orthorhombic lithium iron(II) phosphate (space group Pnma, orthorhombic)
functional: RPBE
electronic permittivity: 3.55

tetragonal platinous sulfide, with r2SCAN cell and atomic positions
functional: G0W0 from r²SCAN
computed band gap: 1.43 eV
experiment: optical gap 0.8 eV (300 K, direct)

monoclinic calcium metavanadate (space group C2/m, monoclinic), with r2SCAN cell and atomic positions
functional: r²SCAN with independent particles and HSE06's gap, at 589 nm
refractive index: 2.05
birefringence: 0.120

rubidium-intercalated graphite (RbC₈)
functional: rVV10
lattice constant a: 4.970 Å
lattice constant b: 8.607 Å
lattice constant c: 22.855 Å
experiment: a = 4.94, c = 22.73 Å (KC8 type, on the paper's own axes)

monoclinic AsKSe₂ (space group Cc, monoclinic)
functional: PBE+D3
volume: 29.9 Å³/atom
experiment: AsKSe2 (P1): volume 30.79 Å³/atom (diffraction)

Ba2SmInTe5 (space group Cmc21)
functional: revTPSS
formation energy: -1.39 eV/atom

tetragonal strontium acetylide (space group I4/mmm, tetragonal)
functional: HSEsol
lattice constant a: 4.056 Å
lattice constant c: 6.741 Å
experiment: a = 4.114, c = 6.766 Å (diffraction)

CsCl-type IrZr
functional: r2SCAN meta-GGA
formation energy: -0.86 eV/atom